Calculated properties

r2SCAN+rVV10 gives PbTlKO2 in C2/m a V/N of 23 A^3/atom. r2SCAN+U predicts that CrCaF5 in C2/c has a V/N of 14 A^3/atom. When CrCaF5 (C2/c) is measured, the volume is 14.11 Å³/atom (diffraction). r2SCAN+U gives a random solid solution of NiFeGeO4 in Fd-3m a V/N of 10 A^3/atom. r²SCAN gives a random solid solution of Nb3Te0.5Sn0.5 in Pm-3n a V/N of 18 A^3/atom. r²SCAN predicts that a random solid solution of Sn0.5Ti0.5O2 in P42/mnm has a V/N of 11 A^3/atom. r2SCAN+rVV10 predicts that AmSe2I2 in P-1 has a V/N of 35 A^3/atom. r²SCAN gives Cr4InCuSe8 in F-43m a V/N of 21 A^3/atom. r2SCAN+U gives a random alloy of Ca0.5La0.5VO3 in Pnma a V/N of 11 A^3/atom.